DFT results

* monoclinic H₂TeO₄ (P2₁/c), scheme: MBD, parts: layers: HSE06+MBD (on r2SCAN+rVV10's structures) MBD-corrected HSE06 exfoliation energy E_exf 21.3 meV/Å^2
* orthorhombic Hf₆MnOs₅(112) (Immm), nonmagnetic calculation: r2SCAN surface energy per unit area 2.99 J/m^2
* GeTe (Pca21), (100) surface: r2SCAN+D4 VBM depth below vacuum 4.69 eV
* tetragonal CuAl₃P₂Se₂(001) (P4̄m2): r2SCAN VBM depth below vacuum 6.09 eV
* tetragonal Cu₂BeSiS₄ (I4̄): r2SCAN+rVV10 heat of formation -0.74 eV/atom
* tetragonal NbB (I4₁/amd): r2SCAN total magnetic moment per atom 0.00 Bohr magnetons per atom
* KBaO(OH) (Cmcm): HSE06 theoretical band gap 3.78 eV
* Mo2NiPt (Pmma), (100) surface, no spin: r2SCAN workfunction 4.98 eV
* tetragonal Ag₂SiAs₂ (I4̄2d): HSE06 theoretical band gap 0.49 eV
* orthorhombic BaLaAlO₄ (P2₁2₁2₁): HSE06 theoretical band gap 6.07 eV
* rhombohedral Sr₆Mg₂Sb₂Te₅ (R3̄m), neutral point defect V(Te), under tellurium-rich conditions: r2SCAN+rVV10 defect formation energy 4.61 eV
* tetragonal Be₅O₄Te (P4̄2₁m): r2SCAN total magnetic moment per atom 0.00 Bohr magnetons per atom
* triclinic W₃SeF₁₆ (P1̄), neutral point defect V(W), under tungsten-rich conditions: r2SCAN+rVV10 defect formation energy 4.79 eV
* monoclinic MoTeO₆ (P2₁): r2SCAN+rVV10 total magnetic moment per atom 0.00 Bohr magnetons per atom
* orthorhombic Hf₂NbWC₄ (Pmmn): r2SCAN density 12.32 g/cm3, formation energy with respect to competing phases 46 meV atom⁻¹, energy of cohesion 7.91 eV/atom, density of states at the Fermi energy 0.37 per eV per atom
* tetragonal Na₂BeSiSe₄(100) (I4̄): r2SCAN surface energy per unit area 0.34 J/m^2
* orthorhombic Be₈BCl₃F₁₆(013) (Imm2): r2SCAN surface energy per unit area 0.48 J/m^2
* cubic Pd₈H₇(111) (Fm3̄m): RPBE ΔE_H (RPBE) -0.05 eV
* AlSbO4 (I41md): G0W0@r2SCAN theoretical electronic energy gap E_g in the G0W0 approximation 4.42 eV
* rhombohedral U₃Hf₄P₈ (R3̄m): r2SCAN maximum atomic magnetic moment μ_max 1.97 Bohr magnetons, spontaneous magnetization 0.25 T, spin polarization ratio at the Fermi energy (absolute value) 46 %, energy advantage of parallel spin alignment over the best alternative arrangement 11 meV per magnetic atom
* orthorhombic Ta₅Zn(110) (Cmmm): r2SCAN r2SCAN molecular adsorption energy of H₂O -1.19 eV
* hexagonal ThTa₄S₈ (P6₃/mmc): r2SCAN bulk modulus B 93 GPa
* monoclinic SrSb(HTeO₆)(OH)F (P2₁/c): r2SCAN total magnetic moment per atom 0.00 Bohr magnetons per atom
* tetragonal Cu₄TiS₄ (I4̄2m): r2SCAN+rVV10 shear elastic modulus 40 GPa, modulus of elasticity in tension 104 GPa
* YBi2CuO4Br2 (I-4m2): HSE06 total magnetic moment per atom 0.00 Bohr magnetons per atom
* monoclinic Ba₂Y₂Si₂O₉ (P2₁/c): r2SCAN cell volume per atom 15.4 Å3/atom
* cubic As₄S₆ (Fd3̄m): r2SCAN+rVV10, without spin-orbit coupling, over all directions conduction-band effective mass 1.01 m₀
* triclinic Nb₄Te₃Br₅ (P1): r2SCAN+D4 total magnetic moment per atom 0.00 Bohr magnetons per atom
* tetragonal CuFe₂O₄ (P4₁22): HSE06 theoretical min. direct gap 3.13 eV
* tetragonal RbGdSi(CN₂)₄ (I4̄): an estimate of Ce³⁺'s light (PBEsol ΔSCF and a learned potential's force constants) estimated Ce³⁺ Stokes shift 0.32 eV, estimated FWHM of each of the two Ce³⁺ emission bands at 300 K 234 meV
* K9Hg5TlTe5 (I-4): a fit to the RPA's screening (on r2SCAN's bands) range-separation parameter μ 1.10 Å⁻¹
* monoclinic La₁₂PtBi₆Se₅ (C2/m): r2SCAN+rVV10 bulk modulus B 60 GPa